{"formula": "Na2PtO2", "sg": "Immm, no. 71", "case": "+1.5% strain applied along the [001] axis", "xc": "DFT (PBEsol)", "cell volume per atom [Å^3/atom]": 13.7, "lab value": "unstrained Na2PtO2 (Immm): volume = 13.71 Å³/atom (diffraction)"}
{"formula": "HfZr2Ni3", "sg": "Amm2", "case": "+3.6% uniaxial strain along [100]", "xc": "PET-OMat-S (machine-learned potential)", "cell volume per atom [Å^3/atom]": 16.7}
{"formula": "high-temperature hexagonal CsCuCl3", "sg": "P63/mmc", "case": "at 0.5 GPa", "xc": "CHGNet 0.3.0 (machine-learned potential)", "cell volume per atom [Å^3/atom]": 27.0, "lab value": "CsCuCl3 (P6122) at ambient pressure: volume = 26.94 Å³/atom (diffraction)"}
{"formula": "CoCu", "sg": "P-3m1", "xc": "MACE-MPA-0 (machine-learned potential)", "cell volume per atom [Å^3/atom]": 11.5}
{"formula": "MgSn2O3", "sg": "Cmc21, no. 36", "xc": "DFT (PBEsol)", "cell volume per atom [Å^3/atom]": 16.9}
{"formula": "4H-C", "xc": "CHGNet 0.3.0 (machine-learned potential)", "cell volume per atom [Å^3/atom]": 5.7, "lab value": "C (Fd-3m): volume = 5.67 Å³/atom (303 K, diffraction)"}
{"formula": "Li2Pb", "sg": "Fm-3m", "xc": "DFT (PBE)", "cell volume per atom [Å^3/atom]": 24.7}
{"formula": "ZnTe", "sg": "F-43m", "xc": "r²SCAN+D3(BJ)+SOC", "cell volume per atom [Å^3/atom]": 28.1, "lab value": "volume = 28.08 Å³/atom (diffraction)"}
{"formula": "TlGaBi2", "sg": "P4/mmm", "case": "-0.8% uniaxial strain along [100]", "xc": "PET-OMat-S (machine-learned potential)", "cell volume per atom [Å^3/atom]": 29.5}
{"formula": "ZrSnS4", "sg": "I-4, no. 82", "xc": "DFT (PBEsol)", "cell volume per atom [Å^3/atom]": 27.6}
{"formula": "HfGeSi2O8", "sg": "P3m1", "xc": "r2SCAN meta-GGA", "cell volume per atom [Å^3/atom]": 20.5}
{"formula": "MgCd2ZnS4", "sg": "P3m1, no. 156", "xc": "SevenNet-0+D3(BJ) (machine-learned potential)", "cell volume per atom [Å^3/atom]": 23.0}